Compound	Space group	Case	experimental value	Functional	Remark	Highest zone-center phonon frequency [cm⁻¹]
B20 CoSi	P2₁3	ε_[001] = -1%, uniaxial	unstrained CoSi (B20 cubic, P213): highest zone-centre phonon 423.4 cm⁻¹ (single crystal, 40 K, inelastic neutron scattering)	MACE-MPA-0 (machine-learned potential)	without LO-TO splitting	420